BaCaIr3Rh (R-3m) / SG4 / volume: 19 Å3/atom
Ti2SSe3, 2D sheet / rSCAN / density of states within about 0.2 eV of the Fermi energy: 0.217 states/eV per atom
TiNi5 (C2/m, No. 12) / r2SCAN / ⟨d⟩ from the Ti site to its 12 NNs: 2.518 angstrom
CoAgAl (P3m1, No. 156) / LDA / density of states within about 0.2 eV of the Fermi energy: 0.716 states/eV per atom / spin polarization near the Fermi level: -47.31 % / maximum local spin moment: 1.745 Bohr magnetons
Cs5AuO2Te (P4/mmm, No. 123), under uniaxial strain of +1.5% in the [001] direction / HSE06 / unit cell dimension a: 5.974 angstrom / unit-cell parameter c: 9.998 angstrom / ρ: 4.753 g cm⁻³ / nearest-neighbor distance averaged over all atoms: 2.782 angstrom / shortest Te nearest-neighbour distance: 4.006 angstrom / largest Te–ligand distance in the first coordination shell: 4.224 angstrom
beryllia (P42/mnm, No. 136) / WC / volume: 7 Å3/atom; vs lab value: volume = 6.97 Å³/atom (diffraction)
TaWCo9Cu (R3m) / HSE06 / magnetization M: 0.9 μB/atom
Ag2CuAsS4 (Aem2) / MACE-MPA-0 (machine-learned potential) / E_f: -0.1 eV atom⁻¹
Sb4SSe3Te2 (R3m, No. 160), -2% biaxial strain parallel to (0001) / HSE06+D3 / theoretical bandgap: 0.7 eV
Ir2HgGa (Fm-3m) / TM / E_f: 0.1 eV atom⁻¹
TiZr2CrN4 (R3m, No. 160) / HSE06 / theoretical bandgap: 0.0 eV
BaMg2La (Fm-3m) / PBEsol / density of states within about 0.2 eV of the Fermi energy: 1.095 states/eV per atom / Fermi velocity averaged over the Fermi surface: 3.221 10⁵ m/s